{"compound": "Sr2CuGa3", "space_group": "P-6m2", "method": "SevenNet-0 (machine-learned potential)", "GH [GPa]": 11.20, "Hill-averaged Young's modulus [GPa]": 30.34, "elastic constant C11 [GPa]": 58.59, "elastic constant C12 [GPa]": 39.17, "elastic constant C13 [GPa]": 22.09, "elastic constant C33 [GPa]": 41.80}
{"compound": "InZnZr", "space_group": "P6₃/mmc", "method": "r2SCAN meta-GGA", "crystal density [g/cc]": 7.729, "mean NN distance [angstrom]": 2.780, "Zn–neighbour distance averaged over the 11 closest atoms [angstrom]": 2.993}
{"compound": "Al₃PSb₂", "space_group": "P3m1", "system": "+1.6% uniaxial strain along [0001]", "method": "LC-ωPBE", "theoretical smallest valence-to-conduction band gap at the same k-point [eV]": 5.433}
{"compound": "KAgTiF6", "space_group": "P312", "method": "DFT-LDA", "theoretical band gap [eV]": 2.50}
{"compound": "Hf₂S₂Se₄Zr", "space_group": "C2/m", "method": "optB88-vdW", "remark": "doubtful", "electron effective mass m* [mₑ]": 0.50}
{"compound": "Al₃AuZr₂", "space_group": "R3̄m", "method": "HSE06 hybrid DFT", "mean density of states in a window of roughly ±0.2 eV centred on EF [states/eV per atom]": 0.533, "GH [GPa]": 89.65, "Hill-averaged Young's modulus [GPa]": 219.7, "elastic constant C11 [GPa]": 253.8, "elastic constant C12 [GPa]": 63.14, "elastic constant C13 [GPa]": 74.45}
{"compound": "TiNb5N6", "space_group": "R32", "method": "OFR2", "volume per atom [Å3/atom]": 10.6}
{"compound": "Pb₅S₅SnTe", "space_group": "P3m1", "system": "-3% biaxial strain in the (11-20) plane, other dimensions held", "method": "HSE06 hybrid DFT", "theoretical band gap [eV]": 0.00}
{"compound": "ordered In₀.₂₅Ga₀.₇₅P", "space_group": "P4̄3m", "system": "on the lattice of InGa3As4", "method": "SG4", "minimum optical phonon frequency ω_min at the Γ point (imaginary modes negative) [cm^-1]": 83.81}
{"compound": "Au₂Rb₂SSe₃", "space_group": "Amm2", "method": "r²SCAN+rVV10", "theoretical band gap [eV]": 1.16}
{"compound": "CoMn₃Ni₄", "space_group": "P4/mmm", "system": "+2.4% uniaxial strain along [110]", "method": "PBEsol+SOC", "remark": "not the ground state", "mean density of states in a window of roughly ±0.2 eV centred on EF [states/eV per atom]": 1.359, "maximum local spin moment [μ_B]": 1.737, "maximum absolute m_orb over all atomic sites [μ_B]": 0.080}
{"compound": "Ti2HgCl4", "space_group": "C2/m", "system": "at 2 GPa", "method": "DFT-LDA", "remark": "without LO-TO splitting", "top zone-centre optical mode [cm^-1]": 428}
{"compound": "FeGa₂", "space_group": "Fddd", "method": "GGA-PBEsol", "heat of formation [eV atom⁻¹]": -0.17}
{"compound": "CaGaHf", "space_group": "P4/nmm", "method": "GGA-PBEsol", "minimum optical phonon frequency ω_min at the Γ point (imaginary modes negative) [cm^-1]": 90.35, "phonon-limited in-plane resistivity ρab at 300 K [μΩ-cm]": 36.44, "phonon-limited resistivity along the c axis at 300 K [μΩ-cm]": 218.5, "electron-phonon coupling strength λ": 0.393, "electron mean free path (EMFP) at 300 K [nm]": 4.024}
{"compound": "Au₂CrO₂", "space_group": "P3̄m1", "method": "HSE06 hybrid DFT", "remark": "without LO-TO splitting", "top zone-centre optical mode [cm^-1]": 602}
{"compound": "AlGa₂In₂N₅", "space_group": "R3m", "method": "HISS", "theoretical band gap [eV]": 2.32}
{"compound": "Ni₂SrZn₃", "space_group": "P6/mmm", "method": "HSE06 hybrid DFT", "remark": "doubtful: it includes the strain energy of another functional's geometry", "heat of formation [eV atom⁻¹]": -0.21}
{"compound": "C₃Si₂Ta", "space_group": "P3m1", "system": "+2% uniaxial strain along [0001]", "method": "LDA+SOC", "mean density of states in a window of roughly ±0.2 eV centred on EF [states/eV per atom]": 0.436}
{"compound": "CNTi₃W", "space_group": "Imm2", "method": "GGA-PBEsol", "remark": "without LO-TO splitting", "top zone-centre optical mode [cm^-1]": 755}
{"compound": "B₃NP₂", "space_group": "P3m1", "method": "MGGAC", "hole conductivity effective mass (directional harmonic mean) [mₑ]": 0.394}
{"compound": "GeIn₂", "space_group": "C2/m", "method": "GGA-PBEsol", "⟨d⟩ from the Ge site to its 12 NNs [angstrom]": 3.168}
{"compound": "S₂Si", "space_group": "P3₂21", "method": "GGA-PBEsol", "volume per atom [Å3/atom]": 21.0, "expt.": "S2Si (I-42d): volume 21.34 Å³/atom (diffraction)"}
{"compound": "ordered Zn₀.₅Cd₀.₅O", "space_group": "P4/mmm", "system": "+2.4% uniaxial strain along [001]", "method": "HSE06 hybrid DFT", "volume per atom [Å3/atom]": 11.7}
{"compound": "AgLaLu₄S₈", "space_group": "R3m", "method": "GGA-PBEsol", "elastic constant C13 [GPa]": 51.39, "elastic constant C33 [GPa]": 113.9, "elastic constant C44 [GPa]": 15.35, "Poisson's ratio (Hill)": 0.368, "longitudinal sound velocity vl (polycrystalline) [km s⁻¹]": 3.954, "transverse elastic wave velocity in the polycrystal [km s⁻¹]": 1.808}